crystal	symmetry	system	experiment	functional	remark	result
GeSi2N4	Pm	-0.8% biaxial strain in the (100) plane	-	HSE06@PBE	-	calculated band gap 4.97 eV
TaCoCu	Cmcm	-	-	EAM (force field)	-	G_VRH 59.32 GPa; Hill Young's modulus E_H 159.8 GPa; Poisson's ratio (Voigt–Reuss–Hill average) 0.347; polycrystalline P-wave velocity 4.452 km/s; v_t (polycrystal) 2.155 km/s; θ_D from elastic constants 305.5 K
PdAsSe	Immm	-	PdAsSe (P213): volume = 18.87 Å³/atom (diffraction)	rev-vdW-DF2	-	volume per atom 19.1 Å^3/atom
YInN2	P4/mmm	-	-	PET-MAD-S 1.6 (machine-learned potential)	-	bulk modulus 161 GPa
Y2GaAl3N6	Cm	on the lattice of In2GaAl3N6	-	PBE	-	mean nearest-neighbour distance 1.942 Å; average Y-site bond length (4 nearest neighbors) 2.199 Å
HfSSe	-	isolated sheet	-	r2SCAN	doubtful	VBM depth below vacuum 5.90 eV
Na2PtO2	Immm	+1.5% uniaxial strain along [001]	unstrained Na2PtO2 (Immm): volume = 13.71 Å³/atom (diffraction)	PBEsol	-	volume per atom 13.7 Å^3/atom
CsInSe3	P21/c	-	-	PBEsol	-	formation energy -0.70 eV/atom
Al2TeSe	P63mc	-	-	rev-vdW-DF2	-	G_VRH 15.95 GPa; Hill Young's modulus E_H 39.93 GPa; c11 77.71 GPa; c12 20.61 GPa; c13 9.05 GPa
Cd3In	I4/mmm	at 8 GPa	-	optB88-vdW	-	volume per atom 20.8 Å^3/atom
alpha-Ga2O3	-	-1.5% biaxial strain in the (11-20) plane, other dimensions held	unstrained Ga2O3 (α, corundum, R-3c): band gap = 5.1 eV	AM05	-	calculated band gap 2.52 eV
InAlAsBi	R3m	-	-	PBE+D3(BJ)	-	bulk modulus 48 GPa
BaPd2Sb2	P4/mmm	-	-	PBEsol	-	lowest ω_opt(Γ) (< 0 if imaginary) 49.41 cm⁻¹
ZnN2H4Se	P21	on the lattice of ZnN2H4Te	-	PET-OMAD-S (machine-learned potential)	without LO-TO splitting	highest phonon wavenumber at q = 0 (without LO–TO splitting) 3347 cm⁻¹
Na2Mn2AsSb	P4mm	-	-	PBEsol	-	formation energy -0.26 eV/atom
TiF2Cl2	Cmmm	+1% biaxial strain in the (010) plane	-	PBE0	-	calculated band gap 3.36 eV